HSE06@PBE run on WMoS2Se2 [No. 6], under biaxial strain of -3% in the (001) plane finished: computed Eg (direct) = 1.725 eV [experimental value: WMoS2Se2 (alloy, P63/mmc): optical gap 1.74 eV (nanostructure, UV-Vis absorbance)]
r²SCAN+D3(BJ) run on TaPtS4 [No. 10] finished: unit-cell parameter a = 5.663 Å, cell parameter along the b axis = 3.509 Å, lattice parameter c = 5.999 Å, crystal density = 7.025 g/cm3, mean nearest-neighbour distance = 2.422 Å, conventional unit-cell parameter β = 90.29 degrees
DFT-PBEsol run on Cd2AsCl [No. 156], +1% uniaxial strain parallel to [0001] finished: strain averaged over the two transverse directions = -0.163 %
DFT-r2SCAN run on CdZnSn2O6 [R3], -1.5% uniaxial strain along [11-20], other dimensions held finished: mean nearest-neighbour distance = 2.053 Å, shortest Sn–neighbor distance in the first coordination shell = 2.024 Å, largest Sn–ligand distance in the first coordination shell = 2.132 Å
DFT-PBE run on HgZnTe2 [No. 115], uniaxially strained by -4.5% along [001], zero transverse strain (remark: without LO-TO splitting) finished: highest optical phonon frequency at Γ = 176 cm⁻¹
DFT-PBEsol run on La2ScBiO6 [No. 225] finished: cell volume per atom = 15 Å³/atom
PET-OMAD-S (machine-learned potential) run on Cs2SnGeI6 [P4/m], -2% uniaxial strain along [100] finished: cell volume per atom = 42 Å³/atom
WC run on Mg4ZrTiO8 [No. 12], +4.5% uniaxial strain parallel to [001] finished: computed band gap = 3.0 eV
DFT-PBE run on η2-AlCu finished: cell volume per atom = 14 Å³/atom [experimental value: volume 14.03 Å³/atom (diffraction)]
DFT-PBE run on VTaCSi [No. 160], +1% uniaxial strain parallel to [0001] finished: cell volume per atom = 13 Å³/atom
SevenNet-l3i5+D3(BJ) (machine-learned potential) run on Nb2ZrTiO8 [P-42m] finished: cell volume per atom = 11 Å³/atom
DFT-PBE run on WN (tungsten mononitride) [No. 186], wurtzite starting geometry (remark: doubtful: it includes the strain energy of another functional's geometry) finished: energy relative to the P63mc phase = 118.6 meV/atom
DFT-PBE run on ZrWC2 [P-6m2], +1.2% biaxial strain in the (0001) plane finished: density of electronic states g(E) within roughly 0.2 eV on either side of the Fermi level = 0.633 states/eV per atom, average Fermi velocity = 2.994 10⁵ m/s
MACE-MPA-0 (machine-learned potential) run on Ba2SbNbO6 [No. 123] (remark: without LO-TO splitting) finished: highest optical phonon frequency at Γ = 578 cm⁻¹
DFT-PBEsol run on RuRh [No. 5], 8 GPa finished: cell volume per atom = 13 Å³/atom
DFT-r2SCAN run on Nb2SiN [No. 123] finished: E_f = -0.2 eV/atom